Calculated properties

ZnO in F-43m by PET-OMAD-S (machine-learned potential) → bulk modulus K 143 GPa [experimental value: ZnO (4-coordinated): bulk modulus 142.6 GPa]
Al2PSb in P3m1, trigonal by PBE (remark: doubtful: the gap is so narrow that the bands may be inverted) → hole eff. mass (directional harmonic avg.) 0.261 m_e
magnesium germanium nitride in R3m, rhombohedral, under biaxial strain of +1.5% in the (0001) plane by optB88-vdW → atomic volume 12.8 A^3/atom
BAl2PAs2 in P3m1, trigonal by SCAN → calculated smallest valence-to-conduction band gap at the same k-point 0.903 eV
AuIn2 in Fm-3m, +1% uniaxial strain along [001], other dimensions held by PBE → calculated band gap E_g 0.00 eV [experimental value: unstrained AuIn2 (Fm-3m): band gap 0 eV (a metal, no gap)]
LaAuGe in P63mc, hexagonal, under biaxial strain of -1.5% in the (0001) plane by LDA (remark: doubtful) → electronic DOS in a window of about ±0.2 eV centered on the Fermi energy 0.253 states/eV per atom
Na2O in Fm-3m by GW (G₀W₀@PBE) → calculated band gap E_g 3.76 eV
ScGaN2 in R-3m, -0.5% biaxial strain in the (0001) plane by PBEsol → perpendicular strain ε_⊥ along the (0001) normal 0.241 %
TaNbGe2 in P-6m2, hexagonal by PBE (remark: doubtful: it includes the strain energy of another functional's geometry) → enthalpy of formation 0.28 eV per atom
K4Br3F in Pm-3m, cubic by LDA → enthalpy of formation -2.12 eV per atom
zinc germanium dinitride in R-3m, rhombohedral, under biaxial strain of +2.4% in the (0001) plane by PET-OMat-S (machine-learned potential) → E(ε) − E(0) 16.17 meV atom⁻¹, direction-averaged in-plane stress σ_ip (positive for tension) 10.45 GPa
3R-copper aluminum dioxide, under 4 GPa pressure by revPBE → calculated smallest valence-to-conduction band gap at the same k-point 2.571 eV